[PBEsol] Fe5Pt2Ni3 [P2/m], at 8 GPa: lattice constant a = 6.191 Å, lattice constant b = 2.559 Å, lattice constant c = 7.551 Å, density = 12.19 g/cm³, mean distance to the nearest neighbour = 2.455 Å, shortest distance from Fe to its first shell of neighbours = 2.422 Å
[PBE] Cd2AsCl [P3m1], (0001) biaxial strain, ε = +2%: lattice constant a = 4.594 Å, lattice constant c = 6.931 Å, density = 4.394 g/cm³, mean distance to the nearest neighbour = 2.667 Å, shortest distance from Cd to its first shell of neighbours = 2.571 Å, longest distance from Cd to its first shell of neighbours = 2.867 Å
[LDA] SiGeO4 [Cmmm]: lattice constant a = 6.014 Å, lattice constant b = 6.074 Å, lattice constant c = 2.773 Å, density = 5.401 g/cm³, mean distance to the nearest neighbour = 1.797 Å
[PBE] La4Y2O9 [C2/m], +1.6% biaxial strain in the (001) plane: lattice constant a = 14.12 Å, lattice constant b = 3.927 Å, lattice constant c = 8.870 Å, density = 6.108 g/cm³, mean distance to the nearest neighbour = 2.318 Å, shortest distance from La to its first shell of neighbours = 2.356 Å
[PBE+D3(BJ)] Bi2Sb2P3I3 [Cm], (001) biaxial strain, ε = -0.5%: lattice constant a = 21.68 Å, lattice constant b = 3.870 Å, lattice constant c = 7.254 Å, density = 6.231 g/cm³, mean distance to the nearest neighbour = 2.717 Å, shortest distance from Bi to its first shell of neighbours = 2.646 Å
[PBEsol] CuCo2S4 [Fd-3m], at 1.5 GPa: lattice constant a = 9.315 Å, density = 5.090 g/cm³, mean distance to the nearest neighbour = 2.218 Å, mean distance from the Co site to its 6 nearest neighbours = 2.218 Å; vs experiment: CuCo2S4 (carrollite, Fd-3m) at ambient pressure: density = 4.85 g/cm³; CuCo2S4 (spinel, Fd-3m) at ambient pressure: a = 9.482 Å
[PBEsol] V2O5 [P-1]: lattice constant a = 4.276 Å, lattice constant b = 6.544 Å, lattice constant c = 6.687 Å, density = 3.340 g/cm³, mean distance to the nearest neighbour = 1.668 Å; vs experiment: V2O5 (orthorhombic, Pmmn): density = 3.35 g/cm³ (theoretical density)
[PBEsol] spinel Co2SiO4: lattice constant a = 8.082 Å, density = 5.284 g/cm³, mean distance to the nearest neighbour = 1.779 Å; vs experiment: a = 8.14 Å (γ (spinel), single crystal, X-ray diffraction), density = 5.173 g/cm³ (γ (spinel), 296 K, X-ray diffraction)
[r2SCAN+D3(BJ)] AlB3N4 [Pmm2]: lattice constant a = 2.631 Å, lattice constant b = 6.698 Å, lattice constant c = 4.688 Å, density = 2.320 g/cm³, mean distance to the nearest neighbour = 1.495 Å
[PBEsol] Sc2Ge2O7 [Fd-3m], -1.6% biaxial strain in the (111) plane: lattice constant a = 9.562 Å, density = 5.278 g/cm³, mean distance to the nearest neighbour = 1.921 Å, shortest distance from Ge to its first shell of neighbours = 1.859 Å, longest distance from Ge to its first shell of neighbours = 1.900 Å, strain normal to the (111) plane = 1.321 %
[PBEsol] Ba2LaNbO6 [C2/m]: lattice constant a = 10.43 Å, lattice constant b = 6.037 Å, lattice constant c = 6.130 Å, density = 6.332 g/cm³, mean distance to the nearest neighbour = 2.168 Å, β of the conventional cell = 125.0 °
[PBE] YTi4Cu3O12 [Im-3], +1.6% uniaxial strain along [111]: lattice constant a = 7.488 Å, density = 5.246 g/cm³, mean distance to the nearest neighbour = 2.011 Å, shortest distance from Cu to its first shell of neighbours = 2.007 Å, longest distance from Cu to its first shell of neighbours = 2.040 Å, mean transverse strain = -0.486 %
[PBEsol] Cd2MnZnTe4 [Cm]: lattice constant a = 14.79 Å, lattice constant b = 4.471 Å, lattice constant c = 7.750 Å, density = 5.631 g/cm³, mean distance to the nearest neighbour = 2.690 Å, β of the conventional cell = 99.96 °
[PBE+U] CaMnF5 [C2/c]: lattice constant a = 9.122 Å, lattice constant b = 6.447 Å, lattice constant c = 8.009 Å, β of the conventional cell = 116.2 °
[PBE] L12 Ag3In, (111) biaxial strain, ε = +1.6%: lattice constant a = 4.254 Å, density = 9.462 g/cm³, mean distance to the nearest neighbour = 2.973 Å, shortest distance from Ag to its first shell of neighbours = 2.973 Å, longest distance from Ag to its first shell of neighbours = 3.043 Å, strain normal to the (111) plane = -1.956 %; vs experiment: unstrained Ag3In (Pm-3m): a = 4.144 Å (diffraction)
[r²SCAN] TaVN2 [P-6m2], at 6 GPa: lattice constant a = 2.840 Å, lattice constant c = 5.499 Å, density = 11.24 g/cm³, mean distance to the nearest neighbour = 2.115 Å, shortest distance from N to its first shell of neighbours = 2.090 Å, longest distance from N to its first shell of neighbours = 2.191 Å